DFT results

* triclinic ScAgSn₂Se₄ (P1̄), P1̄ ordered phase: r2SCAN meta-GGA theoretical band gap 0.7 eV
* C5H10N2O2 (C2/c): r2SCAN+D3(BJ) mean electron effective mass 1.24 m_e
* orthorhombic In₇Pb₅ (Pmm2), biaxially strained by +0.75% in the (001) plane: HSE06 hybrid DFT theoretical band gap 0.0 eV
* trigonal CsKNaP (P3̄m1): DFT-LDA mean electron effective mass 0.17 m_e
* cubic Li₃BiO₄ (I4̄3m): G0W0+BSE binding energy of the lowest direct exciton 0.764 eV, refractive index at 589 nm with excitons 2.115
* BaNiCl6 (R-3m), at 1 GPa: r2SCAN meta-GGA onset of strong absorption (10 per μm) 0.957 eV, reflectance at 589 nm 20.05 %, refractive index at 589 nm 1.635, extinction coefficient at 589 nm 1.112, refractive index at 193 nm 1.939, extinction coefficient at 193 nm 0.049
* tetragonal RuFeIr₆ (P4/mmm): DFT (PBEsol) lattice constant a 3.792 Å, lattice constant c 7.583 Å, density 19.95 g/cm³, mean distance to the nearest neighbour 2.675 Å
* PtS2F2 (C2/m): rev-vdW-DF2 density of states within about 0.2 eV of the Fermi level 0.469 states/eV per atom
* hafnium oxide, atomically thin sheet: optB88-vdW mean electron effective mass 1.61 m_e
* orthorhombic Sc₃InGaN₅ (Imm2): MN15 theoretical band gap 3.7 eV
* Hg3ZnSe2Te2 (Pmm2): DFT (PBEsol) formation energy -0.2 eV/atom
* tetragonal VCo₄Al₃ (P4/mmm): DFT (PBEsol) density of states within about 0.2 eV of the Fermi level 0.703 states/eV per atom, spin polarisation near the Fermi level 46.71 %, largest spin moment on one atom 0.633 μB
* monoclinic In₄ZnS₃ (P2/c): PET-OMAD-S (machine-learned potential) shear modulus (Hill average) 16.24 GPa, Young's modulus (Hill average) 44.09 GPa, Poisson's ratio (Hill average) 0.358, longitudinal speed of sound in a polycrystal 3.518 km/s, transverse speed of sound in a polycrystal 1.655 km/s, elastic Debye temperature 198.7 K
* tetragonal dicobalt boride (I4/mcm), under uniaxial strain of -1% in the [110] direction: HSE12s (remark: doubtful: the cell isn't fully relaxed) volume 10 Å³/atom; vs experiment: unstrained Co2B (I4/mcm): volume 8.85 Å³/atom (diffraction)
* cubic K₂TaBr₆ (Fm3̄m), under uniaxial strain of +1.2% in the [110] direction: DFT (PBEsol) volume 31 Å³/atom
* trigonal Fe₉Al₂Ge (P3̄m1): DFT (PBEsol) bulk modulus 193 GPa